1. PbSn2Si5 (P-42m): DFT (PBEsol) density of states within about 0.2 eV of the Fermi level 0.024 states/eV per atom
2. KLiAl2Si2 (P4mm): DFT (PBEsol) density of states within about 0.2 eV of the Fermi level 0.152 states/eV per atom
3. Mn2As (P4/nmm): DFT-LDA density of states within about 0.2 eV of the Fermi level 1.074 states/eV per atom, spin polarisation near the Fermi level -29.42 %, largest spin moment on one atom 3.385 μB; vs experimental value: ordered moment = 3.5 μB (Cu2Sb (C38) type, for Mn, 298 K, B site, neutron diffraction)
4. Ba2MgIn3 (Cm), at 1.5 GPa: hybrid DFT (HSE06) density of states within about 0.2 eV of the Fermi level 0.412 states/eV per atom
5. Pd2Co5Mn (I4/mmm): DFT (r2SCAN) density of states within about 0.2 eV of the Fermi level 0.529 states/eV per atom, spin polarisation near the Fermi level -49.57 %, largest spin moment on one atom 3.782 μB
6. Ni5SbTe2 (I4/mmm), under 8 GPa: rVV10 density of states within about 0.2 eV of the Fermi level 0.739 states/eV per atom
7. Ni2RuY3 (P4/mmm): DFT (PBEsol) density of states within about 0.2 eV of the Fermi level 0.535 states/eV per atom, shear modulus (Hill average) 43.19 GPa, Young's modulus (Hill average) 113.5 GPa, elastic constant C11 182.6 GPa, elastic constant C12 56.46 GPa, elastic constant C13 69.84 GPa
8. GaW4C2As (P-6m2): LAK density of states within about 0.2 eV of the Fermi level 0.521 states/eV per atom
9. Pt3Au2Cu (P-3m1), -1.5% uniaxial strain along [1-100]: HSEsol density of states within about 0.2 eV of the Fermi level 0.334 states/eV per atom, energy relative to the unstrained cell 2.864 meV/atom, uniaxial stress, positive in tension -4.054 GPa
10. PdCu4Sb (F-43m), +3.38% shear strain between [001] and [110]: hybrid DFT (HSE06) density of states within about 0.2 eV of the Fermi level 0.347 states/eV per atom, energy relative to the unstrained cell 2.438 meV/atom, shear stress 1.657 GPa
11. Co3Mn (Pm-3m): hybrid DFT (HSE06) density of states within about 0.2 eV of the Fermi level 0.227 states/eV per atom, spin polarisation near the Fermi level -30.84 %, largest spin moment on one atom 3.883 μB; vs experimental value: Co0.75Mn0.25 (alloy, Fm-3m): ordered moment = 0.6 μB (for Co, average moment)
12. VTaC (Cm): DFT (PBEsol) density of states within about 0.2 eV of the Fermi level 0.482 states/eV per atom, shear modulus (Hill average) 136.5 GPa, Young's modulus (Hill average) 350.2 GPa, Poisson's ratio (Hill average) 0.283, longitudinal speed of sound in a polycrystal 6.378 km/s, transverse speed of sound in a polycrystal 3.509 km/s
13. PtMgSrGe2 (I-4m2): r2SCAN+SOC density of states within about 0.2 eV of the Fermi level 0.319 states/eV per atom
14. TaHfCSb (P6_3mc): HISS+SOC density of states within about 0.2 eV of the Fermi level 0.173 states/eV per atom
15. Sn2Mg (R-3m): DFT (PBEsol) density of states within about 0.2 eV of the Fermi level 0.316 states/eV per atom, mean Fermi velocity 8.426 10⁵ m/s, shear modulus (Hill average) 16.89 GPa, Young's modulus (Hill average) 44.63 GPa, elastic constant C11 63.59 GPa, elastic constant C12 30.17 GPa
16. PtAg2Zn3 (P4/mmm): DFT (PBEsol) density of states within about 0.2 eV of the Fermi level 0.244 states/eV per atom